Simulation summary

TiO2(B) [C2/m] by DFT-LDA -> reciprocal of the direction-averaged inverse hole effective mass 3.759 m_0; vs lab value: TiO2 (anatase, I41/amd): hole mass 0.8 m_e
Ti2N2S [Cmc21] by DFT (PBEsol) -> d_max from N to its first coordination shell 1.899 Å
w-BN [P63mc] by r2SCAN+D4 (remark: without LO-TO splitting) -> top zone-centre optical mode 1149 cm-1; vs lab value: BN (hexagonal, AA' stacking, P63/mmc): highest zone-centre phonon 1367 cm⁻¹ (infrared spectroscopy)
In3GaSe3S [P3m1], biaxial ε∥ = +1%, (0001) plane by PBE0@PBE -> calculated band gap Eg 1.49 eV
ZnSiF6 [P4/mmm] by rev-vdW-DF2 -> E_f -2.62 eV atom⁻¹
SrN2 [I4/mmm] by RPBE -> E_f -0.56 eV atom⁻¹
D022 TiAl3, at p = 1.5 GPa by EAM (force field) (remark: doubtful: it relaxed to a cell whose proportions differ from the given one's by over 8%) -> lowest ω_opt(Γ) (< 0 if imaginary) 229.3 cm-1
Ge3Sb2Se3Te3 [C2/m] by DFT (PBEsol) -> volume 26.3 Å^3/atom
NiCuZn2 [Pmmm], biaxial ε∥ = -1.2%, (010) plane by vdW-DF-cx -> N(E) within ~0.2 eV of EF 0.387 states/eV per atom, mean carrier speed at the Fermi energy 6.770 10⁵ m/s, elastic strain energy 0.549 meV per atom, average in-plane normal stress (+ tensile, − compressive) -0.437 GPa
Ti4ZnSnN2 [P-6m2] by PET-OMAD-S (machine-learned potential) -> shear modulus (VRH average) 78.86 GPa, aggregate Young's modulus Y (VRH) 199.3 GPa, elastic tensor component C11 247.9 GPa, elastic tensor component C12 97.05 GPa, elastic tensor component C13 84.28 GPa, elastic tensor component C33 237.2 GPa
Co2PtPd [P4mm] by DFT (PBE) -> volume 13.4 Å^3/atom
Ga2AlSb3 [P3m1] by MACE-MPA-0 (machine-learned potential) -> volume 29.8 Å^3/atom